| crystal | symmetry | case | method | remark | result | measured |
|---|---|---|---|---|---|---|
| K2NaAlF6 | Fm-3m | - | DFT (PBEsol) | - | a-axis lattice constant 8.121 Å; density 3.003 g/cm3; nearest-neighbor distance averaged over all atoms 2.073 Å; shortest center-to-vertex distance in the F coordination polyhedron 1.819 Å; longest F bond length in the first coordination shell 1.819 Å | a = 8.116 Å (diffraction), density 2.99 g/cm³ (elpasolite, given as specific gravity) |
| C<sub>2</sub>Si<sub>3</sub>O<sub>10</sub> | C2, No. 5 | - | DFT (r2SCAN) | - | average electron effective mass 0.65 m0 | - |
| Hf<sub>3</sub>V<sub>2</sub> | P3m1, No. 156 | - | DFT-LDA | doubtful: it includes the strain energy of another functional's geometry | formation energy 0.30 eV per atom | - |
| BiSbSe<sub>3</sub> | R3m, No. 160 | - | r²SCAN+D3(BJ) | doubtful: it includes the strain energy of another functional's geometry | formation energy 0.08 eV per atom | - |
| MoAsI | R3m, No. 160 | - | PBE+D3(BJ) | - | cell volume per atom 21.2 Å³/atom | - |
| Au<sub>9</sub>HgSn<sub>2</sub> | C2, No. 5 | (001) biaxial strain, ε = +1% | DFT (r2SCAN) | - | cell volume per atom 18.9 Å³/atom | - |
| NiZnSe<sub>2</sub> | R-3m, No. 166 | - | DFT (PBE) | - | cell volume per atom 17.4 Å³/atom | - |
| SiC | P6<sub>3</sub>/mmc, No. 194 | - | non-SCC DFTB (tight binding) | - | total energy with respect to the R3m structure 1116 meV atom⁻¹ | - |
| NbAsO<sub>5</sub> | P4/nmm, No. 129 | - | MACE-MPA-0 (machine-learned potential) | without LO-TO splitting | ω<sub>max</sub>(Γ) 957 cm-1 | - |
| Al<sub>5</sub>P<sub>4</sub>Bi | I-4, No. 82 | - | TPSS | - | cell volume per atom 22.5 Å³/atom | - |
| alpha-Ta<sub>2</sub>C | - | -1.5% biaxial strain parallel to (0001), zero out-of-plane strain | DFT-LDA | - | E<sub>strained</sub> − E<sub>unstrained</sub> 13.71 meV atom⁻¹; average in-plane stress (σ<sub>xx</sub> + σ<sub>yy</sub>)/2 (tensile > 0) -11.31 GPa | - |
| YNbO4 | P-1 | - | DFT (PBE) | doubtful: it includes the strain energy of another functional's geometry | total energy with respect to the P-4m2 structure -206.9 meV atom⁻¹ | - |
| CuNi<sub>3</sub>Zn<sub>4</sub> | I4/mmm, No. 139 | +1.6% biaxial strain parallel to (001), zero out-of-plane strain | PET-OMat-S (machine-learned potential) | - | E<sub>strained</sub> − E<sub>unstrained</sub> 5.472 meV atom⁻¹; average in-plane stress (σ<sub>xx</sub> + σ<sub>yy</sub>)/2 (tensile > 0) 4.326 GPa | - |
| Pb<sub>3</sub>ZrHf<sub>2</sub>O<sub>9</sub> | Cmmm, No. 65 | - | DFT-LDA | doubtful: it includes the strain energy of another functional's geometry | formation energy -2.74 eV per atom | - |
| TiSSe | - | 2D sheet | rSCAN | doubtful: it includes the strain energy of another functional's geometry | formation energy -1.39 eV per atom | - |
| Sn<sub>2</sub>SiGeO<sub>8</sub> | Immm, No. 71 | (001) biaxial strain, ε = -1.5% | PET-MAD-S 1.6 (machine-learned potential) | - | E<sub>strained</sub> − E<sub>unstrained</sub> 10.91 meV atom⁻¹; average in-plane stress (σ<sub>xx</sub> + σ<sub>yy</sub>)/2 (tensile > 0) -11.68 GPa | - |